Relaxed structures from a DFT study of 3C-SiC (F-43m) with O on 3.12% of the Si sites (1.5×10²¹ cm⁻³); periodic array of neutral dopants, at the undoped r2SCAN lattice

They can include metastable forms, forms that only their symmetry keeps from distorting, and reference structures, such as a clean host or a free molecule. Many lattices were held, and may come from another functional.

A doped cell (32 C, 1 O and 31 Si atoms), relaxed in r2SCAN on the undoped crystal's lattice:
64
Lattice="8.7134 0 0 0 8.7134 0 0 0 8.7134" pbc="T T T"
Si 4.355 0 0
Si 6.53 2.183 0.013
Si 0 4.355 0
Si 4.359 4.359 0
Si 2.183 6.53 0.013
O 8.517 8.517 0.197
C 5.443 1.092 1.091
C 3.268 3.268 1.089
C 7.621 3.272 1.092
C 1.092 5.443 1.091
C 5.455 5.455 1.089
C 3.272 7.621 1.092
C 7.649 7.649 1.064
C 1.167 1.167 1.191
Si 6.537 0.02 2.176
Si 4.354 2.18 2.181
Si 8.7 2.183 2.183
Si 2.18 4.354 2.181
Si 6.536 4.361 2.177
Si 0.02 6.537 2.176
Si 4.361 6.536 2.177
Si 2.183 8.7 2.183
C 3.273 1.089 3.272
C 7.623 1.092 3.271
C 1.089 3.273 3.272
C 5.447 3.271 3.266
C 3.271 5.447 3.266
C 7.625 5.455 3.258
C 1.092 7.623 3.271
C 5.455 7.625 3.258
Si 0 0 4.358
Si 4.359 0 4.354
Si 2.179 2.179 4.356
Si 6.533 2.18 4.36
Si 0 4.359 4.354
Si 4.357 4.357 4.356
Si 2.18 6.533 4.36
Si 6.536 6.536 4.352
C 1.09 1.09 5.445
C 5.441 1.089 5.44
C 3.268 3.268 5.445
C 7.624 3.268 5.445
C 1.089 5.441 5.44
C 5.447 5.447 5.443
C 3.268 7.624 5.445
C 7.621 7.621 5.442
Si 2.168 0.013 6.545
Si 0.013 2.168 6.545
Si 4.357 2.179 6.535
Si 2.179 4.357 6.535
Si 6.533 4.354 6.533
Si 4.354 6.533 6.533
Si 8.7 6.53 6.53
Si 6.53 8.7 6.53
C 7.523 1.167 7.546
C 1.167 7.523 7.546
C 3.269 1.09 7.623
C 1.09 3.269 7.623
C 5.441 3.273 7.624
C 3.273 5.441 7.624
C 7.623 5.443 7.621
C 5.443 7.623 7.621
Si 2.168 2.168 8.7
Si 6.537 6.537 8.694

A doped cell (32 C, 1 O and 31 Si atoms), relaxed in r2SCAN on the undoped crystal's lattice:
64
Lattice="8.7134 0 0 0 8.7134 0 0 0 8.7134" pbc="T T T"
O 0 0 0
Si 4.357 0 0
Si 6.54 2.173 0.017
Si 0 4.357 0
Si 4.357 4.357 0
Si 2.173 6.54 0.017
C 1.124 1.124 1.124
C 5.442 1.091 1.091
C 3.264 3.264 1.088
C 7.622 3.271 1.091
C 1.091 5.442 1.091
C 5.449 5.449 1.088
C 3.271 7.622 1.091
C 7.589 7.589 1.124
Si 6.54 0.017 2.173
Si 4.353 2.179 2.179
Si 8.697 2.173 2.173
Si 2.179 4.353 2.179
Si 6.535 4.36 2.179
Si 0.017 6.54 2.173
Si 4.36 6.535 2.179
Si 2.173 8.697 2.173
C 3.264 1.088 3.264
C 7.622 1.091 3.271
C 1.088 3.264 3.264
C 5.446 3.268 3.268
C 3.268 5.446 3.268
C 7.626 5.449 3.264
C 1.091 7.622 3.271
C 5.449 7.626 3.264
Si 0 0 4.357
Si 4.357 0 4.357
Si 2.179 2.179 4.353
Si 6.535 2.179 4.36
Si 0 4.357 4.357
Si 4.357 4.357 4.357
Si 2.179 6.535 4.36
Si 6.535 6.535 4.353
C 1.091 1.091 5.442
C 5.449 1.088 5.449
C 3.268 3.268 5.446
C 7.626 3.264 5.449
C 1.088 5.449 5.449
C 5.446 5.446 5.446
C 3.264 7.626 5.449
C 7.622 7.622 5.442
Si 2.173 0.017 6.54
Si 0.017 2.173 6.54
Si 4.36 2.179 6.535
Si 2.179 4.36 6.535
Si 6.535 4.353 6.535
Si 4.353 6.535 6.535
Si 8.697 6.54 6.54
Si 6.54 8.697 6.54
C 3.271 1.091 7.622
C 7.589 1.124 7.589
C 1.091 3.271 7.622
C 5.449 3.264 7.626
C 3.264 5.449 7.626
C 7.622 5.442 7.622
C 1.124 7.589 7.589
C 5.442 7.622 7.622
Si 2.173 2.173 8.697
Si 6.54 6.54 8.697

A doped cell (32 C, 1 O and 31 Si atoms, net moment 2 μB), relaxed in r2SCAN on the undoped crystal's lattice:
64
Lattice="8.7134 0 0 0 8.7134 0 0 0 8.7134" pbc="T T T"
Si 2.204 6.535 0.035
C 1.164 0.984 0.981
C 5.442 1.094 1.091
C 3.256 3.261 1.085
C 7.626 3.258 1.077
C 1.089 5.448 1.093
C 5.43 5.42 1.093
C 3.302 7.609 1.103
C 7.46 7.472 1.241
Si 8.702 2.115 2.112
Si 6.511 0.001 2.192
Si 4.35 2.178 2.175
Si 2.173 4.349 2.174
Si 6.538 4.347 2.179
Si 4.368 6.519 2.194
Si 8.711 6.524 2.189
Si 2.204 8.677 2.178
C 1.083 3.236 3.233
C 3.256 1.088 3.258
C 7.626 1.08 3.255
C 5.441 3.266 3.263
C 3.256 5.44 3.273
C 7.623 5.433 3.28
C 1.089 7.62 3.265
C 5.43 7.619 3.293
Si 2.173 2.178 4.346
Si 6.538 2.182 4.344
Si 0.004 0.001 4.355
Si 4.34 0.001 4.355
Si 4.354 4.358 4.355
Si 8.71 4.358 4.355
Si 2.173 6.538 4.364
Si 6.538 6.534 4.366
C 1.089 1.096 5.445
C 5.43 1.097 5.416
C 3.257 3.276 5.437
C 7.623 3.283 5.429
C 5.441 5.45 5.447
C 1.083 5.48 5.477
C 3.256 7.628 5.451
C 7.626 7.636 5.455
Si 2.204 0.038 6.532
Si 6.512 0.002 6.518
Si 4.368 2.197 6.516
Si 8.711 2.192 6.52
Si 2.173 4.367 6.535
Si 6.539 4.369 6.531
Si 4.35 6.538 6.535
Si 8.702 6.601 6.598
C 7.46 1.244 7.469
C 3.303 1.106 7.606
C 1.089 3.268 7.617
C 5.43 3.296 7.616
C 3.256 5.454 7.624
C 7.626 5.458 7.633
C 5.442 7.622 7.619
C 1.164 7.731 7.728
O 0.464 0.001 8.711
Si 4.368 0.001 8.711
Si 2.204 2.181 8.674
Si 6.511 2.195 8.711
Si 0.004 4.358 8.711
Si 4.34 4.358 8.711
Si 6.511 6.521 8.712
